Simulation summary

1T-HfSe2 ([1-100], [11-20] shear strain component = +3.6%) was studied in r²SCANh, where its calculated smallest direct gap equals 2.040 eV. In the lab, unstrained HfSe2 (1T, P-3m1) shows a smallest direct gap of 2.02 eV (reflectivity).
Within LDA, MgBi2Te4 (R-3m) is found to have a calculated smallest direct gap of 0.391 eV.